## RuIrO4 (ruthenium iridium oxide) (No. 65), Sb atom occupying an Ir lattice site, 1 in 4
DFT-r2SCAN results
a: 6.410 angstrom
unit-cell parameter b: 6.381 angstrom
unit-cell parameter c: 3.151 angstrom
average distance from the dopant site to its 6 nearest neighbors: 1.992 angstrom
change in cell volume per atom: 1.407 %

## CrB (Cmcm)
DFT-r2SCAN results
a: 2.903 angstrom
unit-cell parameter b: 7.797 angstrom
unit-cell parameter c: 2.901 angstrom
experiment: a = 2.967, b = 7.868, c = 2.931 Å (Guinier-Hägg X-ray diffraction, on the paper's own axes)

## TaMoN2 (tantalum molybdenum nitride) (No. 156), P atom occupying a N lattice site (site 2 of 4), 1 in 16
DFT-PBEsol results
a: 2.906 angstrom
unit-cell parameter c: 11.53 angstrom
average distance from the dopant site to its 6 nearest neighbors: 2.321 angstrom
change in cell volume per atom: 2.993 %

## ordered InAs0.8Sb0.2 (No. 8), Pb atom occupying an In lattice site (site 1 of 5), 10% Pb
DFT-PBEsol results
a: 14.59 angstrom
unit-cell parameter b: 4.411 angstrom
unit-cell parameter c: 10.76 angstrom
average distance from the dopant site to its 4 nearest neighbors: 2.787 angstrom
change in cell volume per atom: 2.224 %

## ordered Sn1.5Ge0.5C (No. 186), Ga atom occupying a Sn lattice site (next to 4 C), 16.7% Ga
DFT-r2SCAN results
a: 3.684 angstrom
unit-cell parameter c: 19.27 angstrom
average distance from the dopant site to its 4 nearest neighbors: 2.161 angstrom
change in cell volume per atom: -4.828 %

## orthorhombic yttrium orthochromite
DFT-PBEsol results
remark: not the ground state
a: 5.525 angstrom
unit-cell parameter b: 7.491 angstrom
unit-cell parameter c: 5.196 angstrom
crystal density: 5.834 g/cm^3
mean nearest-neighbour (NN) spacing: 2.023 angstrom
smallest interatomic separation: 1.966 angstrom
experiment: a = 5.243, b = 5.524, c = 7.536 Å (orthorhombically distorted perovskite, single crystal, Pbnm setting, X-ray diffraction, on the paper's own axes), density 5.746 g/cm³ (perovskite, from unit-cell volume)

## Zr4CN3 (No. 166), Hf atom occupying a Zr lattice site (next to 6 N), 6.25% Hf
DFT-PBE results
a: 3.269 angstrom
unit-cell parameter c: 32.03 angstrom
average distance from the dopant site to its 6 nearest neighbors: 2.264 angstrom
change in cell volume per atom: -0.264 %

## TaIrSi (tantalum iridium silicide) (No. 62), Pd atom occupying an Ir lattice site, 1 in 8
DFT-PBEsol results
a: 6.374 angstrom
unit-cell parameter b: 3.770 angstrom
unit-cell parameter c: 7.284 angstrom
average distance from the dopant site to its 4 nearest neighbors: 2.425 angstrom
change in cell volume per atom: 0.114 %

## bcc elemental iron (No. 229)
DFT-PBE results
a: 2.831 angstrom
crystal density: 8.172 g/cm^3
mean nearest-neighbour (NN) spacing: 2.452 angstrom
mean bond length at the Fe site for 8-fold coordination: 2.452 angstrom
experiment: a = 2.87 Å (approximate), density 7897 kg/m³ (293 K, pure)

## ordered Mg0.25Zn0.75O (No. 156), Fe atom occupying a Zn lattice site (site 1 of 3), 1 in 12
DFT-PBE results
a: 3.295 angstrom
unit-cell parameter c: 10.54 angstrom
average distance from the dopant site to its 4 nearest neighbors: 1.981 angstrom
change in cell volume per atom: 0.347 %

## InAlSb2 (I-42d), Sn substituting for Sb, 1 in 16
DFT-PBEsol results
a: 6.380 angstrom
unit-cell parameter c: 12.51 angstrom
average distance from the dopant site to its 4 nearest neighbors: 2.712 angstrom
change in cell volume per atom: 0.018 %

## C1b MnPtSb
DFT-r2SCAN results
a: 6.213 angstrom
experiment: a = 6.221 Å (295 K, powder X-ray diffraction)

## tetradymite-type Bi2Te2Se (No. 166)
r²SCAN+D3(BJ) results
a: 4.303 angstrom
unit-cell parameter c: 30.82 angstrom
crystal density: 7.583 g/cm^3
mean nearest-neighbour (NN) spacing: 3.052 angstrom
mean layer spacing: 10.27 angstrom
experiment: a = 4.284, c = 29.669 Å (X-ray diffraction), density 7.5 g/cm³ (kawazulite)

## half-Heusler NiMnSb (F-43m), Ge substituting for Sb, 1 in 8
DFT-PBEsol results
a: 5.780 angstrom
average distance from the dopant site to its 4 nearest neighbors: 2.447 angstrom
change in cell volume per atom: -2.045 %

## L12 lanthanum tristannide (No. 221), As atom occupying a Sn lattice site, 1 in 24
DFT-PBEsol results
a: 4.723 angstrom
average distance from the dopant site to its 12 nearest neighbors: 3.304 angstrom
change in cell volume per atom: -0.870 %

## In2AlN3 (Imm2)
DFT-PBEsol results
a: 3.359 angstrom
unit-cell parameter b: 10.16 angstrom
unit-cell parameter c: 4.787 angstrom
crystal density: 6.072 g/cm^3
mean nearest-neighbour (NN) spacing: 1.981 angstrom
smallest interatomic separation: 1.886 angstrom

## SnSi5 (tin silicide) (No. 156)
DFT-PBE results
a: 4.004 angstrom
unit-cell parameter c: 9.830 angstrom

## Cs2AgBiF6 (cesium silver bismuth fluoride) (No. 225)
DFT-r2SCAN results
a: 9.356 angstrom

## strontium (Sr) (No. 229), substitutional Cs impurity, 12.5% Cs
DFT-PBEsol results
a: 4.778 angstrom
average distance from the dopant site to its 8 nearest neighbors: 4.138 angstrom
change in cell volume per atom: 6.644 %

## ordered Cd0.5Zn0.5Te (No. 115), Bi atom occupying a Te lattice site, 6.25% Bi
DFT-PBEsol results
a: 4.414 angstrom
unit-cell parameter c: 6.322 angstrom
average distance from the dopant site to its 4 nearest neighbors: 2.723 angstrom
change in cell volume per atom: 0.299 %

## intermetallic Na3Sn (No. 139)
DFT-PBEsol results
a: 4.802 angstrom
unit-cell parameter c: 9.506 angstrom

## LiYGa4 (P-6m2)
DFT-r2SCAN results
a: 4.292 angstrom
unit-cell parameter c: 6.908 angstrom
experiment: a = 4.317, c = 6.872 Å (diffraction)

## rock-salt ScBi (Fm-3m)
DFT-PBEsol results
a: 5.936 angstrom
crystal density: 8.065 g/cm^3
mean nearest-neighbour (NN) spacing: 2.968 angstrom
smallest interatomic separation: 2.968 angstrom
experiment: a = 5.95 Å (NaCl type)

## In2GaAs3 (indium gallium arsenide) (No. 119)
DFT-PBEsol results
a: 4.197 angstrom
unit-cell parameter c: 17.94 angstrom